Computed values

According to r²SCAN+rVV10, RbO2H (Cmc21) has a volume per atom of 15.2 Å^3/atom.
At the optB86b-vdW level, HgBiF3 (R3m) shows a volume per atom of 19.1 Å^3/atom.
At the r²SCAN+rVV10 level, WPd2Cs2S4 (C222) shows a volume per atom of 25.1 Å^3/atom.
According to r²SCAN, Al2ZnAs4 (C2/c) has a volume per atom of 23.3 Å^3/atom.
At the r²SCAN level, Cd2K (Imma) shows a volume per atom of 31.1 Å^3/atom.
At the r²SCAN+rVV10 level, ZrICl (P3m1) shows a volume per atom of 26.1 Å^3/atom.
According to r²SCAN+rVV10, CsMnSb (P4/nmm) has a volume per atom of 33.2 Å^3/atom.
In the lab, NbON (P21/c) shows a volume of 10.65 Å³/atom (diffraction). According to optB86b-vdW, niobium(V) oxynitride (Pca21) has a volume per atom of 10.4 Å^3/atom.
At the vdW-DF3-opt2 level, Zr2PdSe2S2 (Pm) shows a volume per atom of 22.0 Å^3/atom.
At the r²SCAN level, NbBe2B2 (I4/mmm) shows a volume per atom of 8.7 Å^3/atom.
At the r²SCAN+U level, TiLuO3 perovskite shows a volume per atom of 11.3 Å^3/atom.
According to r²SCAN, BaN3I (I4/mmm) has a volume per atom of 24.2 Å^3/atom.